First-principles data

TiHfSi₂, (010)-oriented slab, approximately 10 Å thick, indexed in the ordered unit cell, with Zr on the outermost Hf sites by PBE → net moment 0.09 μB per atom
Ni₂Fe₃ in C2/m by PBEsol → net moment 1.83 μB per atom [expt.: Fe0.6Ni0.4 (alloy, Fm-3m): saturation moment per atom 1.78 μB (magnetisation)]